compound, symmetry, case, theory, remark, result, experiment
Hf15SiO32, P1, -, DFT-HSE06, -, crystallographic density Dx 9.73 g/cm3; energy relative to the most stable decomposition products 53 meV per atom, -
Al5Fe6Ge, P2/m, -, DFT-r2SCAN, -, magnetic moment per atom 0.00 Bohr magnetons per atom, -
Co3TeO6, C2/c, -, a test of r2SCAN+U's magnetic order (no splitting calculated), not an altermagnet, HSE06 mean altermagnetic band splitting 0.000 eV, -
GeSiS4, I-4, -, DFT-r2SCAN, -, volume 23.3 Å3/atom, -
Hf2S3, C2/m, -, DFT-r2SCAN, -, G 55 GPa; Young's modulus 137 GPa, -
LaPdCuGa2, P4/nmm, (100) surface, DFT-r2SCAN, -, surface energy σ 1.21 J/m^2, -
LiInS2, Pna21, -, AMSET (on r2SCAN's bands), -, electron mobility in the cell 86.1 cm²/(V s); hole mobility μp in the solar cell 7.9 cm²/(V s), -
Si3P4, I-42m, -, diffusion Monte Carlo on cohesion (with LDA's fixed nodes), -, diffusion Monte Carlo cohesive energy 4.09 eV per atom, -
niobium(II) sulfide (NbS), P-6m2, -, DFT-r2SCAN, -, bulk modulus 189 GPa, -
ErNiGeSi2, Cmmm, "(111) surface, no spin", DFT-r2SCAN, -, work function φ 4.03 eV, -
BaAl(BO3)F2, P-62c, -, DFT-r2SCAN, -, volume 12.1 Å3/atom, BaAl(BO3)F2 (P63/m): volume = 12.12 Å³/atom (diffraction)
epsilon-SnAg3 (010), -, -, DFT-r2SCAN, -, work function φ 4.26 eV, -
full-Heusler PbMnRh2 (211), -, -, DFT-r2SCAN, -, surface energy σ 1.48 J/m^2, -
Ni4SrO8, R-3m, -, r2SCAN+U, -, heat of formation -1.26 eV per atom, -
AlMo3V4, P4/mmm, -, DFT-r2SCAN, -, heat of formation -0.16 eV per atom, -
clinopyroxene calcium magnesium disilicate, -, -, DFT-r2SCAN, -, ε∞ (r2SCAN) 2.86, -
MnAgCs2Cl6, I4/mmm, -, DFT-HSE06, -, highest magnetic moment on any atom 3.78 μ_B; magnetisation μ0M 0.16 T; energy of the lowest non-ferromagnetic order relative to the ferromagnetic state 9 meV per magnetic atom, -
half-Heusler SnPdZr (311), -, -, DFT-r2SCAN, may be polar, surface energy σ 1.89 J/m^2, -
AlGd3O6, Cmc2_1, -, DFT-r2SCAN, -, bulk modulus 147 GPa, -
Fe3Mn5, Cmmm, -, DFT-r2SCAN, -, highest magnetic moment on any atom 3.67 μ_B; magnetisation μ0M 1.02 T; unsigned degree of spin polarisation at EF 84 %, -
NiGeO2, P21, (010) surface, r2SCAN+U, may be polar, surface energy σ 0.70 J/m^2, -
ScGeSe3, R-3, -, DFT-HSE06, -, calculated band gap Eg 1.92 eV, -
SnGa2MgN4, I-42m, -, DFT-r2SCAN, -, bulk modulus 163 GPa, -
Rh2NiS4, C2/m, -, DFT-r2SCAN, -, heat of formation -0.52 eV per atom, -
Li2BF5, I4_1/amd, -, r2SCAN+rVV10, -, calculated band gap Eg 8.60 eV, -
MoHfN2, P4/mmm, -, DFT-r2SCAN, -, G 126 GPa; Young's modulus 329 GPa, -
MnAg2F6 (10-10), P-3, -, r2SCAN+U, -, surface energy σ 0.35 J/m^2, -
V3HfO9, Cc, -, r2SCAN+U, -, heat of formation -2.69 eV per atom, -
GaCoMg (031), Imma, -, DFT-PBEsol, -, work function φ 4.05 eV, -
AlYCO, P6_3mc, -, DFT-HSE06, -, calculated min. direct gap 3.11 eV, -
Ti3La2Na2O10, I4/mmm, -, DFT-r2SCAN, -, G 67 GPa; Young's modulus 173 GPa, -
InLa2Ge2 (201), P4/mbm, -, DFT-r2SCAN, -, work function φ 3.35 eV, -